{"compound": "Al6Se5S", "system": "two-dimensional structure, +2% in-plane biaxial strain", "method": "DFT (LDA)", "electron affinity [eV]": 4.01}
{"compound": "zinc-blende AlSb", "system": "+1.5% (001) biaxial strain", "method": "PBE0@PBE", "theoretical bandgap [eV]": 2.18, "experimental value": "unstrained AlSb (zincblende, F-43m): band gap 1.63 eV"}
{"compound": "wurtzite InSb", "space_group": "P63mc, #186", "system": "+2.4% uniaxial deformation along [1-100], cell otherwise fixed", "method": "DFT-PBE", "remark": "without LO-TO splitting", "highest optical phonon frequency at Γ [cm⁻¹]": 162, "experimental value": "unstrained InSb (F-43m): highest zone-centre phonon 184.8 cm⁻¹"}
{"compound": "RuCo", "space_group": "P3m1, #156", "method": "DFT-PBEsol", "V/N [Å^3/atom]": 11.9}
{"compound": "15R-SiC", "method": "DFT-HSE06", "theoretical bandgap [eV]": 2.90, "experimental value": "band gap 3.05 eV (15R, indirect, exciton gap)"}
{"compound": "HfZrTi2Te8", "space_group": "P2/m, #10", "method": "r2SCAN+D3(BJ)", "ρ [g cm⁻³]": 6.687, "mean nearest-neighbour distance [Å]": 2.822, "lattice constant a [Å]": 6.708, "b lattice parameter [Å]": 3.881, "cell parameter along the c axis [Å]": 13.22, "β angle of the conventional unit cell [deg]": 90.04}
{"compound": "NbWC", "space_group": "P3m1, #156", "system": "-1% uniaxial deformation along [11-20]", "method": "DFT-PBEsol", "V/N [Å^3/atom]": 12.9}
{"compound": "CaNiSi2O6 clinopyroxene", "system": "+2% uniaxial deformation along [001], cell otherwise fixed", "method": "DFT-r2SCAN", "largest local spin magnetic moment μ_spin [μ_B]": 1.717}